Computed values

We ran r²SCAN+D4 on a (110) slab of potassium iodide in Pm-3m (9.2 Å film) and found that its valence band maximum below the vacuum level is 5.23 eV. Experimentally, KI (Fm-3m) has an ionisation energy of 7.3 eV (photoemission threshold). When a 2D sheet of diantimony triselenide in Pnma (1 layer) is calculated with PBE+D3(BJ), the valence band maximum below the vacuum level is 5.17 eV. In the lab, Sb2Se3 (orthorhombic, Pbnm setting, Pnma) shows an ionisation energy of 5.13 eV ((100) face, XPS valence band edge and secondary electron cut-off). We ran DFT-PBEsol on a 2D sheet of 1T-hafnium(IV) sulfide (1 layer) and found that its valence band maximum below the vacuum level is 6.51 eV. We ran rSCAN on a (110) slab of cubic gallium monoarsenide (22.4 Å film) and found that its valence band maximum below the vacuum level is 5.22 eV. As measured, the (110) surface of GaAs (F-43m) has an ionisation energy of 5.47 eV ((110) face). We ran DFT (LDA) on a (010) slab of ordered In0.4Ga0.6P0.4As0.6 in Imm2 (8.1 Å film) and found that its valence band maximum below the vacuum level is 5.00 eV. We ran DFT-r2SCAN on a (11-20) slab of ferroelectric lithium metatantalate in R3c (5.1 Å film) and found that its valence band maximum below the vacuum level is 6.59 eV. When a 2D sheet of SnGeH (with Cl for the outermost H) is calculated with DFT-PBEsol (remark: doubtful: the k-points may have missed a band edge, or a crossing of bands), the valence band maximum below the vacuum level is 6.29 eV. When a 2D sheet of ordered WS1.5Te0.5 in Pmn21 (2 layers) is calculated with r²SCAN+D3(BJ) (remark: doubtful), the valence band maximum below the vacuum level is 5.91 eV. When a (110) slab of gallium(III) antimonide-I (12.8 Å film) is calculated with DFT (LDA), the valence band maximum below the vacuum level is 4.65 eV. In experiments on it, the ionisation energy is 4.76 eV (single crystal, (110) face, photoelectric threshold). We ran PBE0@PBE on a (010) slab of ordered Ga0.5Al0.5As in Pmc21 (13.8 Å film) and found that its valence band maximum below the vacuum level is 5.82 eV. When the (11-20) surface of PbSnSSe in R3m (8.5 Å film) is calculated with DFT-HSE06, the valence band maximum below the vacuum level is 4.88 eV. When a (001) slab of ordered Ge0.5Si0.5O2 in P2/c (9.3 Å film) is calculated with DFT-PBEsol, the valence band maximum below the vacuum level is 7.38 eV. We ran rev-vdW-DF2 on a (11-20) slab of ordered Sc0.75Al0.25N in R-3m (4.7 Å film) and found that its valence band maximum below the vacuum level is 3.64 eV. When a (111) slab of cubic disilver oxide in Pn-3m (5.4 Å film) is calculated with WC, the valence band maximum below the vacuum level is 5.35 eV. When a 2D sheet of W2MoS6 in Cm (2 layers) is calculated with DFT (LDA) (remark: doubtful), the valence band maximum below the vacuum level is 5.51 eV. We ran HSE06+D3(BJ) on a Se_S center in a sheet of stannic sulfide (1 in 24) and found that its valence band maximum below the vacuum level is 7.33 eV. When a (010) slab of ordered Zr0.5Ti0.5O2 in P2/c (11.0 Å film) is calculated with DFT-HSE06, the valence band maximum below the vacuum level is 6.80 eV. We ran DFT-HSE06 on a (110) slab of ZrPtGe in F-43m (4.3 Å film) (remark: doubtful: the step to a band edge, which was taken from another method's bands, may not hold here) and found that its valence band maximum below the vacuum level is 4.27 eV. We ran PW91 on a (100) slab of In2GaPAs2 in Imm2 (8.4 Å film) and found that its valence band maximum below the vacuum level is 5.04 eV. When a (11-20) slab of SnGe5 in P3m1 (8.4 Å film, hydrogen-capped) is calculated with PBE+D3, the valence band maximum below the vacuum level is 4.56 eV. When the (100) surface of Si3C2Ge in Imm2 (8.1 Å film) is calculated with DFT (LDA), the valence band maximum below the vacuum level is 5.24 eV. We ran DFT-PBE on a (010) slab of ordered In0.2Ga0.4Al0.4As in Cm (8.2 Å film) and found that its valence band maximum below the vacuum level is 5.11 eV. When a (11-20) slab of lithium indium ditelluride in P3m1 (4.5 Å film) is calculated with DFT-PBEsol, the valence band maximum below the vacuum level is 5.81 eV. When the (11-20) surface of InGa2PAs2 in P3m1 (8.2 Å film) is calculated with DFT-PBE, the valence band maximum below the vacuum level is 5.05 eV.